DFT results

compound  symmetry  case  theory  remark  result  observed
SnAg4In  #12  -  DFT (LDA)  -  computed band gap Eg 0.00 eV  -
Ni2La3  #69  -  PBEsol+DMFT  -  maximum long-time d-shell magnetic moment in the paramagnetic phase 0.082 Bohr magnetons; maximum equal-time d-shell moment 1.028 Bohr magnetons; mass enhancement factor 1.137  -
gold(III) phosphate  #82  -  DFT-PBEsol  doubtful: two programs disagree under PBEsol  conduction-band effective mass 3.84 mₑ  -
In5NP3As  Imm2  -1% uniaxial strain along [100]  HISS+SOC  -  computed smallest valence-to-conduction band gap at the same k-point 0.834 eV; strain energy per atom 0.799 meV per atom; σ_uniaxial (tensile > 0) -1.117 GPa  -
Sc4TeSe5  #5  -  PET-OMAD-S (machine-learned potential)  -  transverse acoustic velocity vT in polycrystalline form 2.437 km/s; Debye characteristic temperature from elastic data 279.4 K  -
Cd4S3Te  Cm  -1% uniaxial strain along [100]  DFT-HSE06  -  unit-cell parameter a 15.65 angstrom; b-axis length 4.302 angstrom; c lattice constant 7.400 angstrom; ρ_calc 5.053 g/cm3; mean NN distance 2.585 angstrom; shortest S–X distance (X in the first shell) 2.537 angstrom  -
CrB-type nickel monoboride  -  -  DFT-r2SCAN  -  volume per atom 7.9 Å³/atom  volume = 8.02 Å³/atom (diffraction)
NaFrSe  #129  -  DFT-r2SCAN  -  total (electronic + ionic) dielectric constant 8.8  -
Ni2LaMgP2  #164  -0.5% (11-20) biaxial strain  DFT-PBEsol  -  computed band gap Eg 0.00 eV  -
AlNiAs  #216  -  DFT-HSE06  -  ΔHf -0.53 eV per atom  -
Sn5Mg  #65  -  DFT-PBEsol  -  ΔHf -0.06 eV per atom  -
BiLaRb2Te3S  #6  -  DFT-PBEsol  -  orientationally averaged electronic relative permittivity εr,∞ 7.621; static refractive index n(0) averaged over directions 2.761  -
V3S5Se  #156  -  rVV10  -  volume per atom 18.3 Å³/atom  -
A15 AuV3  #223  +1.6% biaxial strain in (110), no Poisson relaxation  DFT-HSE06  without LO-TO splitting  ω_max(Γ) 267 cm⁻¹  -
HfZrS4  P-3m1  -  HSE06+D3(BJ)  -  computed smallest valence-to-conduction band gap at the same k-point 2.412 eV  -
GaHf2Sb3  #115  at p = 3 GPa  DFT-PBEsol  -  electronic density of states near the Fermi level (within about 0.2 eV) 0.355 states/eV per atom  -
Bi2SnZn  #160  -  DFT-PBEsol  without LO-TO splitting  ω_max(Γ) 181 cm⁻¹  -
RuVW4  #123  -  SevenNet-0 (machine-learned potential)  without LO-TO splitting  ω_max(Γ) 222 cm⁻¹  -
Zn4PbTe2Se3  #8  in the PbCd4Te2Se3 lattice  DFT-PBEsol  without LO-TO splitting  ω_max(Γ) 185 cm⁻¹  -
CdBa2O3  #164  -  PET-MAD-S 1.6 (machine-learned potential)  -  elastic constant C44 36.10 GPa; Poisson's ratio (Hill) 0.407; vL (polycrystal) 4.069 km/s; transverse acoustic velocity vT in polycrystalline form 1.608 km/s; Debye characteristic temperature from elastic data 207.0 K  -
CaBaGe4S10  #1  -  mBJ  -  computed band gap Eg 1.54 eV  -
IrYP2  #119  -  DFT-PBEsol  -  lowest ω_opt(Γ) (< 0 if imaginary) 128.2 cm⁻¹  -
In2ZnMg3  #123  -  rMS-RPBEl  -  volume per atom 21.7 Å³/atom  -
Sc3C2  #167  -  DFT-r2SCAN  -  ΔHf -0.62 eV per atom  -
CoTaGe  #129  in the ZrCoGe lattice  DFT-r2SCAN  without LO-TO splitting  ω_max(Γ) 256 cm⁻¹  -
Lu2OSeF2  R-3m  -  r²SCAN+rVV10  -  ΔHf -3.66 eV per atom  -
LiAgPbF6  P312  -  AM05  -  volume per atom 14.7 Å³/atom  -
Ga5P3As2  Imm2  on the lattice of Al5P3As2  DFT-r2SCAN  -  mean NN distance 2.386 angstrom; avg. NN distance at the Ga site (4 neighbors) 2.405 angstrom  -
MoBaSe4  #88  -  evGW@r²SCAN  -  computed smallest valence-to-conduction band gap at the same k-point 2.052 eV  -
Al5PSb4  #82  -  DFT-HSE06  -  computed band gap Eg 1.79 eV  -
WSSe  #164  -0.8% (0001) biaxial strain  HSE06+D3(BJ)  -  computed band gap Eg 1.40 eV  WSSe (P3m1): optical gap = 1.9 eV (film, 1 layer, 0 K, photoluminescence)
Mn3CrHf2  #166  -0.75% uniaxial strain parallel to [1-100]  DFT-r2SCAN  doubtful  unit-cell parameter a 5.161 angstrom; c lattice constant 11.99 angstrom; ρ_calc 10.29 g/cm3; mean NN distance 2.633 angstrom; shortest Hf–X distance (X in the first shell) 2.912 angstrom; first-shell Hf bond distance (max.) 3.158 angstrom  -